Compound	Symmetry	System	Functional	Result	lab value
Ruddlesden–Popper Sr3Ti2O7	I4/mmm	-	r2SCAN+D3(BJ)-ATM	computed minimum direct energy gap 2.629 eV	-
Zn₂SiO₄-III	Pnma, No. 62	-1% biaxial strain parallel to (010)	DFT-PBEsol	volume 12.3 Å^3/atom	unstrained Zn2SiO4 (R-3): volume 12.42 Å³/atom (diffraction)
HgMgS₂	P-4m2, No. 115	ε_[100] = -1%, uniaxial	revM06	volume 24.1 Å^3/atom	-
beta-CuCNS	P6₃mc, No. 186	-	SCAN0	computed Eg 4.14 eV	band gap 3.6 eV
CdNa₂Cl₄	Cmmm, No. 65	-	GW (G0W0@HSE06)	computed minimum direct energy gap 6.943 eV	-
Ag₂AcBSe₃S	P1, No. 1	-	vdW-DF2	E_mix (ref. AcAg₂BS₄ and AcAg₂BSe₄, both I222) 2.515 meV atom⁻¹	-
RbCsTe	P4₂/mmc, No. 131	-	DFT-PBEsol	volume 53.7 Å^3/atom	-
MoTa₂V₃C₆	P4mm, No. 99	-	DFT-PBEsol	volume 9.9 Å^3/atom	-
Cu₂SrO₂	I4₁/amd, No. 141	ε_[001] = +1%, uniaxial	DFT (r2SCAN)	average lateral strain -0.484 %	-
PbTlFCl₂	P2₁/m, No. 11	-	HISS	computed minimum direct energy gap 4.469 eV	-
NiPt₂Co	P2/m, No. 10	-	PBEsol+DMFT	largest persistent d-electron local moment in the paramagnet 1.638 Bohr magnetons; largest instantaneous d-electron local moment 1.901 Bohr magnetons; quasiparticle mass renormalisation 3.599	-
BiGaMg₂O₆	R3, No. 146	-4.5% biaxial strain parallel to (10-10)	GW (G0W0@HSE06)	computed minimum direct energy gap 3.776 eV	-
Ni₂SrBaSi₂	P4mm, No. 99	cell parameters taken from BaCaNi₂Si₂	DFT (r2SCAN)	DOS within ~0.2 eV of EF 0.640 states/eV per atom	-
PbVO₂	R-3m, No. 166	-	PBEsol+DMFT	computed Eg 0.00 eV	-
BiTlS₂	R-3m, No. 166	-	AM05	heat of formation -0.50 eV atom⁻¹	-
2H-SiC	-	+3% shear deformation between [1-100] and [11-20]	r2SCAN+D4	static dielectric constant κ 10.0	unstrained SiC (hexagonal (α), P63mc): static permittivity 10
WPtCd	P4/nmm	-1.5% biaxial strain in the (001) plane	SG4	volume 16.3 Å^3/atom	-
GaInMn₆C₂	Fm-3m, No. 225	ε_[001] = +2%, uniaxial	DFT (r2SCAN)	ρ 6.768 g/cc; mean NN distance 2.181 Å; distance from carbon to the closest atom in its first coordination shell 2.005 Å; d_max from C to its first coordination shell 2.053 Å; average lateral strain -0.362 %	-
AlSr₂GeP	P2₁/m, No. 11	cell parameters taken from Ca₂AlGeP	DFT-PBEsol	DOS within ~0.2 eV of EF 0.045 states/eV per atom	-
C₂H₃AgClN	P2₁/m, No. 11	under 3 GPa	PET-OMat-S+D3(BJ) (machine-learned potential)	volume 11.5 Å^3/atom	-
Si₃CGe₂	I-4m2, No. 119	ε_[110] = -3.6%, uniaxial	optPBE-vdW	volume 17.4 Å^3/atom	-
Zn₂AgMg	I-4m2, No. 119	-	PET-OMat-S (machine-learned potential)	G_VRH 21.38 GPa; aggregate Young's modulus Y (VRH) 57.75 GPa; elastic modulus C11 86.33 GPa; elastic modulus C12 53.03 GPa; elastic modulus C13 55.46 GPa; elastic modulus C33 80.16 GPa	-
Ba2NF	R-3m	+0.8% biaxial strain in the (0001) plane	vdW-DF2	computed Eg 1.01 eV	-
Au₂Pt₃	P-3m1, No. 164	-	DFT-PBEsol	ρ(300 K) 9.7 μΩ-cm	-
AlTi	Pnma, No. 62	-	r2SCAN-L	computed Eg 0.00 eV	AlTi (phase not stated): band gap 0 eV (metallic, no gap)
AuSc₂O₂	I4/mmm, No. 139	-	OFR2	volume 14.4 Å^3/atom	-
Ag₂SrS₂	P-3m1, No. 164	-	hybrid DFT (HSE06)	unit-cell parameter a 4.299 Å; c 7.011 Å; ρ 5.439 g/cc; mean NN distance 2.725 Å; average distance from Sr to its 6 nearest neighbors 2.998 Å	-
GaPd₂Mn	Fm-3m, No. 225	-	optB86b-vdW	net spin moment 1.01 μ_B/atom	-
AlCu₂Ca	P6₃/mmc, No. 194	-	PET-OMat-S (machine-learned potential)	volume 19.4 Å^3/atom	-
Zn₄CdTe₅	P3m1, No. 156	+1% biaxial strain parallel to (0001)	DFT-PBEsol	strain energy Es 1.698 meV atom⁻¹; mean in-plane normal stress in the tension-positive convention 0.921 GPa	-
Ce₂O₂Te	P-3m1, No. 164	-	DFT-PBEsol	volume 20.2 Å^3/atom	Ce2O2Te (I4/mmm): volume 21.38 Å³/atom (diffraction)
InTi	Pmma, No. 51	-	TM	computed Eg 0.00 eV	-